Simulation summary

wurtzite BP (P63mc), -2% biaxial strain in the (0001) plane by PBE → cell parameter a 3.134 Å, cell parameter along the c axis 5.316 Å, ρ_calc 3.068 g/cm3, mean nearest-neighbour (NN) spacing 1.933 Å, shortest P–neighbor distance in the first coordination shell 1.933 Å, distance from P to its farthest first-shell neighbor 1.978 Å [lab value: unstrained BP (cubic, F-43m): density 2.9 g/cm³ (298 K)]
In₃Al₂GaP₃As₃ (Cm, No. 8) by HSE06+D3(BJ) → calculated E_gap 1.85 eV
CsSnClI₂ (Pmmm, No. 47) by PBE → hole effective mass (harmonic mean over directions) 0.392 m0, Voigt–Reuss–Hill shear modulus 5.80 GPa, E_Hill 15.48 GPa, Voigt-Reuss-Hill Poisson ratio ν_VRH 0.334, speed of sound (longitudinal, polycrystalline) 2.387 km s⁻¹
Hf3NbO8 (Amm2), +0.75% biaxial strain in the (001) plane by r2SCAN (remark: doubtful) → electronic density of states near the Fermi level (within about 0.4 eV) 0.298 states/eV per atom
Nb₄C₃Al MAX phase by PBEsol → ρ_calc 7.117 g/cm3, mean nearest-neighbour (NN) spacing 2.265 Å, cell parameter a 3.117 Å, cell parameter along the c axis 24.11 Å, average Al-site bond length (6 nearest neighbors) 2.879 Å [lab value: density 7.06 g/cm³ (theoretical density from lattice parameters), a = 3.123, c = 24.109 Å (413 MAX phase)]
SnWO5 (Pmn21), -2.4% uniaxial strain along [001] by PBEsol → hole effective mass (harmonic mean over directions) 2.817 m0, E(ε) − E(0) 4.479 meV per atom, uniaxial tensile stress (negative in compression) -4.122 GPa
W₂MoS₃Se₃, 2D sheet, in-plane uniaxial ε = +2.4%, ⊥ shortest lattice translation by r2SCAN (remark: doubtful) → ionization potential 5.54 eV
LuScTa2O8 (P2), -2% uniaxial strain along [001] by PBEsol → distance from O to its farthest first-shell neighbor 2.255 Å, average transverse strain 0.624 %
Sr₂CaO₃ (P3̄m1, No. 164), -2.4% (0001) biaxial strain by PBE → E(ε) − E(0) 12.12 meV per atom, mean in-plane stress σ_∥ (positive = tensile) -4.897 GPa
Zr2PtNi (Amm2), -0.75% biaxial strain in the (001) plane by PBE → electronic density of states near the Fermi level (within about 0.2 eV) 0.584 states/eV per atom, average Fermi velocity 3.518 10⁵ m/s
Si2GeO6 (C222), -2.4% biaxial strain in the (001) plane, other dimensions held by PBE0@PBE → calculated E_gap 7.51 eV
Hg2AsBr (P3m1) by PBEsol → V/N 27.3 Å³ per atom
Zn₄InAlO₇ (P6₃/mmc, No. 194) by SevenNet-l3i5 (machine-learned potential) → bulk modulus B 146 GPa
Cu2InAlO4 (P-3m1) by PBEsol → bulk modulus B 151 GPa
In₅PSb₄ (R3m, No. 160) by PET-OMat-S (machine-learned potential) → Voigt–Reuss–Hill shear modulus 18.31 GPa, E_Hill 47.63 GPa, C11 68.29 GPa, C12 29.14 GPa, C13 20.81 GPa, C33 80.26 GPa
orthorhombic BaTiO₃, +3.6% biaxial (001) strain at constant perpendicular cell length by rigid-ion Morse (force field) (remark: doubtful) → E(ε) − E(0) 37.29 meV per atom, mean in-plane stress σ_∥ (positive = tensile) 11.88 GPa
In₄P₃As (Amm2, No. 38), applied [100]–[001] shear of +1.5% by PBE (remark: doubtful: the gap is so narrow that the bands may be crossed or inverted) → calculated E_gap 0.10 eV
tsumoite (BiTe), -0.5% (0001) biaxial strain by GFN1-xTB (tight binding) → V/N 30.8 Å³ per atom [lab value: unstrained BiTe (P-3m1): volume 33.94 Å³/atom (diffraction)]
L12 Fe₃Ni by MACE-MPA-0 (machine-learned potential) → speed of sound (longitudinal, polycrystalline) 4.882 km s⁻¹, v_t (polycrystal) 2.391 km s⁻¹, Debye temperature from elastic constants 353.4 K
Ta₂NbN₃ (P6̄2m, No. 189) by PBE → V/N 10.9 Å³ per atom
TaSbO5 (I4mm) by PBEsol → E_form -1.94 eV per atom
CdCl₂, 2D sheet by PBE0@PBE → EA 3.13 eV
ZrTaC₂ (P4/mmm, No. 123) by PBEsol → electronic density of states near the Fermi level (within about 0.2 eV) 0.283 states/eV per atom, average Fermi velocity 7.438 10⁵ m/s, Voigt–Reuss–Hill shear modulus 212.2 GPa, E_Hill 511.6 GPa, C11 547.9 GPa, C12 196.9 GPa
InAlPSb (Pmm2, No. 25), -2% (001) biaxial strain by PBE → E(ε) − E(0) 6.377 meV per atom, mean in-plane stress σ_∥ (positive = tensile) -1.769 GPa